According to PBEsol+D3(BJ)-ATM, ordered BeS0.5Se0.5 (space group No. 122) (at 4 GPa) has a computed E_gap of 2.56 eV.

At the DFT-HSE06 level, Cs4Si2As3P (space group Cm) shows a bulk modulus B_0 of 16 GPa.

According to HISS, ordered Al1.5Ga0.5CO (space group No. 42) (-1.6% uniaxial strain along [010]) has a computed minimum direct band gap of 2.861 eV, an elastic strain energy of 2.342 meV atom⁻¹ and a longitudinal stress in uniaxial tension (+) or compression (−) of -4.192 GPa.

At the B3PW91 level, ordered FrMg0.5Zn0.5I3 (space group No. 164) shows a maximum zone-centre phonon frequency ω_max of the modelled cell of 220.2 cm⁻¹.

At the DFT-PBEsol level, CsScSeTe (space group No. 160) shows a wavenumber of the lowest-lying optical phonon at the Brillouin zone centre (negative if imaginary) of 57.34 cm⁻¹.

According to DFT-r2SCAN, NiAs-type MgTe (space group No. 194) (+1.5% biaxial strain in the (0001) plane) has a volume per atom of 26.9 Å³ per atom. As measured, unstrained MgTe (P63mc) has a volume of 33.00 Å³/atom (diffraction).

According to DFT-PBEsol, Rh3Sb (space group No. 221) (-1.2% biaxial strain in the (001) plane) has a density of states N(E) averaged over approximately E_F ± 0.2 eV of 0.596 states/eV per atom, an average electron speed at the Fermi level of 3.242 10⁵ m/s, an elastic strain energy of 4.934 meV atom⁻¹ and a mean in-plane stress σ_∥ (positive = tensile) of -4.334 GPa.

According to DFT-PBEsol, GeSc4Se2Te (space group No. 10) has a bulk modulus B_0 of 80 GPa.

At the r2SCAN+rVV10 level, F6In2Ti (space group No. 12) shows a volume per atom of 16.9 Å³ per atom.

According to DFT-r2SCAN, AgCuHgS4Sn (space group No. 82) (+1.5% biaxial strain in the (100) plane) (remark: without LO-TO splitting) has a highest Γ-point phonon frequency of 331 cm⁻¹.

According to DFT-r2SCAN, AlCo2Ge2 (space group No. 164) (on the lattice of Co2AlSi2) has a density of states N(E) averaged over approximately E_F ± 0.2 eV of 0.295 states/eV per atom, a ħω_p (directional average) of 4.535 eV, an in-plane Drude plasma frequency of 4.883 eV, a c-axis unscreened plasma energy of 3.746 eV, a directionally averaged resistivity–mean free path product of 14.05 10⁻¹⁶ Ω m² and a (ρλ)_ab of 11.95 10⁻¹⁶ Ω m².

At the PBEsol+DMFT level, AlB2-type B2Ti shows a highest long-lived on-site d-electron moment in the paramagnetic (PM) phase of 0.053 μ_B, a largest instantaneous d-shell magnetic moment of 1.552 μ_B and a mass enhancement factor of 1.085.

According to r2SCAN+rVV10, D022-Mn3Ga (space group I4/mmm) (+1% uniaxial strain along [001]) has a density of states N(E) averaged over approximately E_F ± 0.2 eV of 0.522 states/eV per atom, an average electron speed at the Fermi level of 3.444 10⁵ m/s, an electron spin polarization in an energy window around E_F of -67.46 %, a maximum spin magnetic moment on a single atom of 3.737 μ_B, an elastic strain energy of 0.479 meV atom⁻¹ and a longitudinal stress in uniaxial tension (+) or compression (−) of 1.243 GPa. In experiments on unstrained Mn3Ga (I4/mmm), the ordered moment is 3 μB (powder, for Mn, neutron diffraction).

At the DFT-PBEsol level, AsMg2Ni3 (space group No. 166) shows an electrical resistivity at 300 K of 13.6 micro-ohm cm.

At the PET-MAD-S 1.6+D3(BJ) (machine-learned potential) level, GeAsSe (space group Pnna) (-3% biaxial strain in the (001) plane) shows an elastic strain energy of 13.88 meV atom⁻¹ and a mean in-plane stress σ_∥ (positive = tensile) of -3.006 GPa.

At the DFT-PBEsol level, ordered PbS0.75Se0.25 (space group No. 12) shows a VRH shear modulus G of 32.05 GPa, an aggregate Young's modulus Y (VRH) of 81.24 GPa, a Poisson's ratio (Hill) of 0.268, a polycrystalline longitudinal sound velocity of 3.574 km s⁻¹, a transverse elastic wave velocity in the polycrystal of 2.014 km s⁻¹ and a θ_D from elastic constants of 224.1 K.

According to DFT-HSE06, cubic perovskite BaMoO3 (+1% uniaxial strain along [001]) has a wavenumber of the lowest-lying optical phonon at the Brillouin zone centre (negative if imaginary) of 142.1 cm⁻¹.

At the DFT-r2SCAN level, BaMn2Sn2 (space group No. 139) shows a volume per atom of 26.6 Å³ per atom.

According to DFT (LDA), ordered GaP0.6As0.4 (space group No. 44) has a volume per atom of 20.9 Å³ per atom.

According to SevenNet-l3i5 (machine-learned potential), O2SY2 (space group No. 15) has a formation energy of -3.09 eV per atom.

At the DFT-HSE06 level, In3AlP3Sb (space group Pmm2) (+2% biaxial strain in the (100) plane) shows a wavenumber of the lowest-lying optical phonon at the Brillouin zone centre (negative if imaginary) of 64.79 cm⁻¹.

According to r2SCAN+D3(BJ), S2Se2TeZr (space group No. 2) has an electron effective mass m* of 0.19 m0.

At the DFT (LDA) level, Se5Sn3Te (space group No. 146) (-0.75% biaxial strain in the (0001) plane) shows a volume per atom of 25.5 Å³ per atom.

According to PBEsol+SOC, L12 PtNi3 (space group Pm-3m) has a net magnetic moment μ of 0.56 Bohr magnetons per atom. Experiment gives it a saturation moment per atom of 0.38 μB (Cu3Au type (L1_2), ordered, annealed, ordered; extrapolated to 0 K).